Computed values

| compound | symmetry | system | method | remark | result | experimental value |
|---|---|---|---|---|---|---|
| Na<sub>2</sub>MnTeO<sub>6</sub> | R3 | - | MS-B86bl | - | maximum local spin moment 2.751 μ_B | - |
| AgCo<sub>4</sub>MnTe<sub>8</sub> | F-43m | - | r2SCAN meta-GGA | - | computed band gap 0.00 eV | - |
| CsCaSbCl<sub>6</sub> | P312 | neutral O<sub>i</sub>, 27 atoms per supercell, pure elements as reference | r2SCAN meta-GGA | - | formation enthalpy 0.62 eV | - |
| TiMo<sub>2</sub> | I4/mmm | Zr<sub>Ti</sub>, 1 in every 9 substituted | N12 | - | electronic density of states near the Fermi level (within about 0.4 eV) 0.889 states/eV per atom | - |
| HfTa2Mn3 | - | (110) film, about 9 Å thick, with Fe for the outermost Mn | DFT (PBEsol) | - | magnetization M 0.16 μB/atom | - |
| ZrPdIn2 | Cmcm | (001) surface, 10.4 Å film | DFT (PBEsol) | - | specific surface energy 1.56 J m⁻² | - |
| MgZn<sub>2</sub>O<sub>3</sub> | Pmn2<sub>1</sub> | neutral Mg<sub>Zn</sub> (site 2 of 2), cell size N<sub>atoms</sub> = 48 | DFT-LDA | - | computed largest E<sub>g</sub> near the Fermi energy 1.204 eV; computed gap between the highest occupied and lowest unoccupied levels 1.204 eV | MgZn2O3 (alloy, P63mc): band gap = 3.99 eV (film, optical transmission) |
| CaMgPd<sub>2</sub>Ga<sub>2</sub> | P-3m1 | Cu<sub>Pd</sub>, 1 in every 12 substituted | DFT (PBEsol) | - | electronic density of states near the Fermi level (within about 0.4 eV) 0.414 states/eV per atom | - |
| In<sub>3</sub>Al<sub>2</sub>AsSb<sub>4</sub> | C2 | (100) surface, thickness t = 19.8 Å | HISS | - | conduction band minimum below the vacuum level 3.81 eV | - |
| Ca<sub>3</sub>MgF<sub>8</sub> | Immm | - | r2SCAN meta-GGA | - | cell volume per atom 14.5 Å³ per atom | - |
| Co<sub>3</sub>Si<sub>2</sub> | P-3m1 | Al<sub>Si</sub>, 1 in every 12 substituted | optB86b-vdW | doubtful: it includes the strain energy of another functional's geometry | energy of substitution 0.81 eV | - |
| Y<sub>4</sub>Au<sub>3</sub>Zn | Pmm2 | - | SG4 | - | electronic density of states near the Fermi level (within about 0.4 eV) 0.861 states/eV per atom | - |
| Mo3ReS6Te2 | Pmm2 | neutral S vacancy (site 3 of 3), 24-atom cell | r2SCAN+D3(BJ) | - | electronic density of states near the Fermi level (within about 0.4 eV) 0.324 states/eV per atom | - |
| ScAu | - | film, in (110) orientation,, ≈14 Å thick, Sc → Li substitution at the outermost Sc sites | optB88-vdW | - | work function φ 3.59 eV | - |
| RuRhNiAl<sub>3</sub> | P4mm | - | PET-OMat-S (machine-learned potential) | - | ΔH<sub>f</sub> -0.82 eV/atom | - |
| Mg<sub>2</sub>Ir<sub>2</sub>Ga | P4/mbm | neutral v<sub>Ga</sub>, cell size N<sub>atoms</sub> = 40 | vdW-DF-C09 | - | electronic density of states near the Fermi level (within about 0.4 eV) 0.391 states/eV per atom | - |
| BaCu<sub>2</sub>InSe<sub>4</sub> | I-42m | - | DFT (PBEsol) | - | electronic density of states near the Fermi level (within about 0.4 eV) 0.306 states/eV per atom | - |
| V<sub>2</sub>W | P6<sub>3</sub>/mmc | (10-10) surface, thickness t = 8.5 Å | r2SCAN+SOC | - | work function φ 4.51 eV | - |
| LaRhBN | P4/nmm | - | r2SCAN meta-GGA | - | cell volume per atom 14.1 Å³ per atom | - |
| Ni<sub>2</sub>CuZn<sub>5</sub> | I4/mmm | Pd<sub>Cu</sub>, 1 in every 4 substituted | r2SCAN-L | - | electronic density of states near the Fermi level (within about 0.4 eV) 0.407 states/eV per atom | - |
| GeSi<sub>7</sub> | Cm | Mg<sub>Si</sub> (site 3 of 7), x_Mg = 3.57% | vdW-DF-C09 | - | computed largest E<sub>g</sub> near the Fermi energy 0.323 eV; computed gap between the highest occupied and lowest unoccupied levels 0.000 eV | - |
| Zr<sub>6</sub>CoGa<sub>2</sub> | P-62m | - | DFT (PBEsol) | - | electronic density of states near the Fermi level (within about 0.4 eV) 1.058 states/eV per atom | - |
| MoAl5 | R-3c | Fe substituting for Al (next to 9 Al and 3 Mo), 10% Fe | DFT-LDA | - | electronic density of states near the Fermi level (within about 0.4 eV) 0.533 states/eV per atom; spin polarization P close to the Fermi level -8.58 %; net magnetic moment of the simulation cell (spin only) 1.276 μ_B; maximum local spin moment 1.111 μ_B | - |
| Ga<sub>3</sub>BNP<sub>3</sub> | Amm2 | neutral v<sub>Ga</sub> (next to 1 N), 32 atoms per supercell, pure elements as reference | PET-OMAD-S+D3(BJ) (machine-learned potential) | - | formation enthalpy 3.35 eV | - |
| ScZrIn | P63/mmc | Pb substituting for In, 1 in 12 | DFT (PBEsol) | doubtful: the cells may differ in a second way, such as a distortion that only some of them made, so their differences needn't come from the stated change | electronic density of states near the Fermi level (within about 0.4 eV) 1.191 states/eV per atom | - |
| TiS3 | P21/m | Co substituting for Ti, 1 in 8 | r2SCAN+rVV10 | - | length of lattice vector a 4.949 angstrom; unit cell dimension b 3.430 angstrom; c-axis length 8.889 angstrom; ⟨d⟩ from the doped site to its 8 NNs 2.593 angstrom; relative change in mean atomic volume 0.715 % | - |
| Pb<sub>3</sub>TiSn<sub>2</sub>O<sub>9</sub> | P3m1 | neutral v<sub>Pb</sub> (site 1 of 3), cell size N<sub>atoms</sub> = 30 | vdW-DF | - | net magnetic moment of the simulation cell (spin only) 2 μ_B; maximum local spin moment 0.189 μ_B | - |
| LaSbP<sub>2</sub> | Cm | (010) surface, thickness t = 4.0 Å | PBEsol+D3(BJ) | - | conduction band minimum below the vacuum level 4.86 eV | - |
| RuRh4 | I4/m | (001) surface, 5.7 Å film | rVV10 | - | electronic density of states near the Fermi level (within about 0.2 eV) 1.515 states/eV per atom | - |
| CaCu4As2 | R-3m | Hg substituting for Cu (next to 4 As and 6 Cu), 1 in 16 | HSE06 hybrid DFT | doubtful | energy of substitution 1.27 eV | - |
| Sc<sub>5</sub>GaTe<sub>4</sub> | I4/m | (100) surface, thickness t = 9.1 Å | r2SCAN+SOC | - | electronic density of states near the Fermi level (within about 0.2 eV) 0.669 states/eV per atom | - |
| CaPtAl | - | film, in (100) orientation,, ≈7 Å thick, Al → Si substitution at the outermost Al sites | HISS+SOC | - | work function φ 4.12 eV | - |